Computed values

Calculations on FeMg2 [#63] with hybrid DFT (HSE06) yield a density of states within about 0.2 eV of the Fermi energy of 0.428 states/eV per atom, a spin polarization ratio near the Fermi energy of -22.45 % and a highest spin magnetic moment among all atomic sites of 3.137 Bohr magnetons.

With hybrid DFT (HSE06), we obtain for InBiSe4 [#13] a cell volume per atom of 31 A^3/atom.

With rVV10, we obtain for Ta2V [#129] a density of states within about 0.4 eV of the Fermi energy of 1.423 states/eV per atom.

With HISS, we obtain for Mg3PtAu2 [#123] a cell volume per atom of 17 A^3/atom.

Calculations on In2Al4N5As [Cm] with PET-OMat-S (machine-learned potential) yield a VRH shear modulus G of 63.32 GPa, a Young's modulus E in the Hill approximation of 163.5 GPa, a maximum zone-centre phonon frequency ω_max of the modelled cell of 726.6 cm^-1, a Hill-averaged Poisson ratio of 0.291, a Vickers hardness H_V from an empirical formula of 9.562 GPa and a longitudinal wave velocity of the polycrystalline aggregate of 6.695 km s⁻¹.

With WC, we obtain for ZnGaAsS [#160] a calculated band-gap energy of 0.9 eV.

Calculations on 1T-PdSe2 (-1% uniaxial strain along [0001]) with OFR2 yield a calculated band-gap energy of 0.0 eV. Experimentally, unstrained PdSe2 (layered pentagonal, Pbca) has a band gap of 0.49 eV (300 K, photoconductor spectral response).

With PET-OMat-S (machine-learned potential), we obtain for C54 TiGe2 [Fddd] (+2% biaxial strain in the (100) plane) (remark: without LO-TO splitting) a highest Γ-point phonon frequency of 266 cm^-1.

With DFT-PBEsol, we obtain for D03 Fe3Ga [#225] (+4.5% shear strain between [001] and [110]) a lowest zone-center optical phonon frequency (negative if imaginary) of 195.1 cm^-1.

With hybrid DFT (HSE06), we obtain for Ge5SSe3Te [#160] a calculated minimum direct band gap of 0.941 eV.

With DFT (r2SCAN), we obtain for LaIrAl [#189] a density of states within about 0.2 eV of the Fermi energy of 0.712 states/eV per atom.

With HSE06+D3(BJ), we obtain for ZrTe3 [P21/m] a ΔH_f of -0.9 eV atom⁻¹.